* rhombohedral FeBiO3, applied [1-100]–[0001] shear of +4.5%: DFT (LDA) computed bandgap 1.00 eV
* SrPd5Ga2 in Immm, -2.4% biaxial strain in the (100) plane: DFT-r2SCAN computed bandgap 0.00 eV
* InMgAgTe3 in Cm: PBE0-1/3 computed bandgap 2.29 eV
* AlTi2C MAX phase: MS-PBEl computed bandgap 0.00 eV; vs observed: band gap 0 eV (MAX phase, a metal, no gap)
* ZnAgGd2 in P4/mmm: DFT-PBEsol computed bandgap 0.00 eV
* C2H4N2S2 in P21/c, at 4 GPa: vdW-DF2 computed bandgap 2.08 eV
* Al3AsSeS2 in Cm: DFT-HSE06 computed bandgap 0.00 eV
* MoCl6 in P-31m: rev-vdW-DF2 computed bandgap 0.89 eV
* C8H6S2 in P2_1/c, under uniaxial strain of +1.5% in the [001] direction: HSE06+D3 computed bandgap 3.46 eV
* Ga2S3 in I4_1md, under uniaxial strain of -1% in the [001] direction: DFT-r2SCAN computed bandgap 3.14 eV; vs observed: unstrained Ga2S3 (Cc): band gap 3.2 eV
* PdCuMg4Ge2 in P-6m2, uniaxially strained by +2% along [1-100], zero transverse strain: DFT-r2SCAN computed bandgap 0.00 eV
* In2GaAlP4 in R3m, +1.6% biaxial strain in the (0001) plane, other dimensions held: DFT-r2SCAN computed bandgap 1.12 eV; vs observed: unstrained Al0.25Ga0.25In0.5P (alloy, F-43m): band gap 2.25 eV (disordered alloy, at direct-indirect crossover composition)
* Ne in Fm-3m: N12-SX computed bandgap 14.75 eV; vs observed: Ne (Fm-3m): band gap 21.58 eV (at an unstated temperature, by optical transmission, on a film)
* Ni2Au7 in P-31m: DFT-HSE06 computed bandgap 0.00 eV
* Zr4MgN5 in Immm: DFT-HSE06 computed bandgap 0.00 eV
* Pb2ZnPtO6 in R3, same cell size and shape as PtNiPb2O6: DFT-HSE06 computed bandgap 0.71 eV
* KAlSe2 in I4/mcm, -2.4% biaxial strain in the (001) plane: B3LYP computed bandgap 4.41 eV
* InGa4AlN6 in P3: HSE12s computed bandgap 3.20 eV
* CdBaAsF in P4/nmm, under uniaxial strain of -0.75% in the [001] direction: DFT-HSE06 computed bandgap 1.65 eV
* RuCeSbO in P4/nmm: DFT-HSE06 computed bandgap 0.00 eV
* AuAg2In2 in I4mm: DFT (LDA) computed bandgap 0.00 eV
* Sb3Te4 in R-3m: HSE12 computed bandgap 0.00 eV
* TaCuF6 in P4_2/mcm: DD-r2SCANH computed bandgap 4.50 eV
* C5H4Br2OS2 in C2/c, at 1 gigapascals: DSH computed bandgap 4.47 eV
* Al2Se5 in C2/m, at 1.5 gigapascals: HSE06+D3 computed bandgap 2.10 eV
* GaBr2 in C2/m, at 1.5 gigapascals: GW (G0W0@r2SCAN) computed bandgap 4.31 eV
* orthorhombic tridymite (SiO2) in C222_1, under uniaxial strain of +2% in the [100] direction: HSEsol computed bandgap 7.31 eV; vs observed: unstrained SiO2 (α-quartz, P3121): band gap 8.9 eV
* CuAg2AsS4 in Fmm2: DFT-PBEsol computed bandgap 0.00 eV
* AlTlCu2Se4 in C2: DFT-r2SCAN (remark: doubtful: the gap is so narrow that the bands may be crossed or inverted) computed bandgap 0.06 eV
* Mo3HfC2N2 in R-3m: DFT-HSE06 computed bandgap 0.00 eV
* Cd2Pb4TeSSe4 in C2: evGW@r2SCAN computed bandgap 0.86 eV
* TiCa2O4 in I4/mmm: HSE03 computed bandgap 3.20 eV